Calculated properties

| Crystal | Space group | System | Method | Remark | Result | measured |
|---|---|---|---|---|---|---|
| C12H10Br2ZnN2O4 | P-1 | on the lattice of C12H10Cl2ZnN2O4 | r2SCAN+D3(BJ) | - | orientationally averaged effective hole mass (harmonic average) 0.876 m_0 | - |
| monoclinic B4N2PBi | Cm, no. 8 | - | vdW-DF-cx | - | electronic density of states near the Fermi level (within about 0.2 eV) 0.260 states/eV per atom | - |
| monoclinic AlGaTe2 | Cm, no. 8 | -3% biaxial strain in the (001) plane | TM | doubtful | average electron effective mass 0.29 m_0 | - |
| PtPd2Au | P4/mmm | - | r²SCAN | - | E_form -0.05 eV per atom | - |
| VCr7 | I4/mmm | at 2 GPa | optB88-vdW | - | theoretical bandgap energy 0.00 eV | - |
| tetragonal USbBi | P4/nmm, no. 129 | - | r2SCAN+SOC | - | total magnetic moment per atom 0.65 μB/atom | - |
| triclinic C18H10Cl2O2S2 | P-1, no. 2 | - | GW (G0W0 from HSE06) | - | theoretical bandgap energy 3.23 eV | optical gap 2.08 eV (295 K, optical spectroscopy) |
| KCN | R3m | at 5 GPa | BLYP | - | orientationally averaged effective hole mass (harmonic average) 3.485 m_0 | - |
| rhombohedral Pt2SiGe2 | R3m, no. 160 | - | SCAN | doubtful: it includes the strain energy of another functional's geometry | E_form 0.00 eV per atom | - |
| tetragonal SbGaO2S | P4mm, no. 99 | - | LDA | - | E_form -1.43 eV per atom | - |
| triclinic Co9AgCu2 | P-1, no. 2 | P-1 order with 67% unlike pairs | HSE06 | doubtful: it includes the strain energy of another functional's geometry | energy relative to the C2/m ordering 35.12 meV/atom | - |
| orthorhombic PtAg3Cu4 | Pmm2, no. 25 | +0.5% biaxial strain in the (100) plane | MACE-MPA-0 (machine-learned potential) | - | average volume per atom 14.8 Å³ per atom | - |
| monoclinic Sc3InN4 | C2/c, no. 15 | +3% biaxial strain in the (001) plane, other dimensions held | PBEsol | - | average electron effective mass 0.41 m_0 | - |
| CdSnO2 | Pmn21 | - | HSE06@PBE | - | theoretical bandgap energy 1.39 eV | - |
| rhombohedral USn | R-3m, no. 166 | +2.4% uniaxial strain along [0001], other dimensions held | HSE06 | doubtful: it relaxed to a cell whose proportions differ from the given one's by over 8% | total magnetic moment per atom 1.08 μB/atom | - |
| tetragonal zirconium germanate | I4_1/a, no. 88 | -1.5% biaxial strain in the (001) plane | PBEsol | - | average volume per atom 10.2 Å³ per atom | unstrained ZrGeO4 (I41/a): volume 10.41 Å³/atom (diffraction) |
| cubic Mn23C6 | Fm-3m, no. 225 | at 6 GPa | PBEsol | doubtful | average volume per atom 9.1 Å³ per atom | Mn23C6 (Fm-3m) at ambient pressure: volume 10.25 Å³/atom (298 K, diffraction) |
| ZnTa2O6 | P42/mnm | +1.5% biaxial strain in the (100) plane, other dimensions held | r²SCAN | - | theoretical direct band gap 3.305 eV | unstrained ZnTa2O6 (Pbcn): band gap 4.36 eV |
| InO | P41212 | - | HSE06 | - | a-axis length 5.916 Å; c-axis length 10.08 Å; density ρ 4.927 g cm⁻³; average nearest-neighbor distance ⟨d_NN⟩ 2.066 Å | - |
| Ta2Co3Cu | R-3m | - | PBEsol+DMFT | - | largest local d moment surviving at long times in the paramagnet 0.230 μB; largest unscreened (instantaneous) d-shell local moment 1.487 μB; quasiparticle mass renormalisation 1.315 | - |
| monoclinic Li5SbO5 | C2/m, no. 12 | on the lattice of Li5BiO5 | HSE06 | doubtful | orientationally averaged effective hole mass (harmonic average) 2.155 m_0 | - |
| orthorhombic Ga2BN3 | Imm2, no. 44 | at 7.5 GPa | revTPSS | - | theoretical bandgap energy 2.67 eV | - |
| monoclinic In3Ga4AlSb8 | Pm, no. 6 | - | PET-OMAD-S (machine-learned potential) | - | bulk elastic modulus 45 GPa | - |
| orthorhombic MnFe8Pd2Ni | Pmm2, no. 25 | - | BEEF-vdW | doubtful | total magnetic moment per atom 1.39 μB/atom | - |